Calculated properties

GGA-PBE gives Sn3SiGe4 (Cm) (-1% biaxial strain in the (001) plane) a distance from tin to the furthest atom in its first coordination sphere of 2.797 Å and a strain perpendicular to the (001) plane of 0.726 %. GLLB-SC gives h-boron nitride (P6₃/mmc, #194) a calculated band-gap energy of 6.36 eV. Measurements on it find a band gap of 6.4 eV (hexagonal, approximate). GGA-PBEsol gives a sheet of Si an E_vac − EF of 4.65 eV. vdW-DF predicts that Al3B5As8 (Cm) (+1% biaxial strain in the (010) plane) has a mean density of states in a window of roughly ±0.4 eV centred on EF of 0.086 states/eV per atom. WC gives ScAlO₃ (scandium aluminate) (I4/mcm, #140) (external pressure of 4 GPa) a mean atomic volume of 9.2 Å^3/atom. When ScAlO3 (Pnma) at ambient pressure is measured, the volume is 9.30 Å³/atom (293 K, diffraction). WC predicts that AlIn₂N₃ (P3̄m1, #164) (external pressure of 8 GPa) (remark: doubtful) has a hole effective mass mh* harmonically averaged over directions of 0.669 m_0. GGA-PBE predicts that HfMgCaGe₂ (Cmmm, #65) has a mean atomic volume of 21.0 Å^3/atom. GGA-PBEsol gives CrAgSeTe (R3m, #160) (external pressure of 4 GPa) a ρ of 6.943 g/cm^3, a ⟨dNN⟩ of 2.464 Å, a minimum distance from Ag to its nearest neighbors of 2.585 Å and a volume strain εV of -16.39 %. DFT-LDA gives TiZrSr₂O₆ (Pmm2, #25) a ΔHf of -3.55 eV per atom. GGA-PBEsol gives In3AsSb2 (P3m1) a mean atomic volume of 32.5 Å^3/atom. PBE+U gives VO (vanadium monoxide) (R3̄m, #166) (under uniaxial strain of -0.5% in the [0001] direction) a total magnetic moment per atom of 0.00 μB per atom. PBEsol+D3 gives BiPbZn₂ (Pm, #6) (remark: doubtful: it includes the strain energy of another functional's geometry) a ΔHf of 0.15 eV per atom.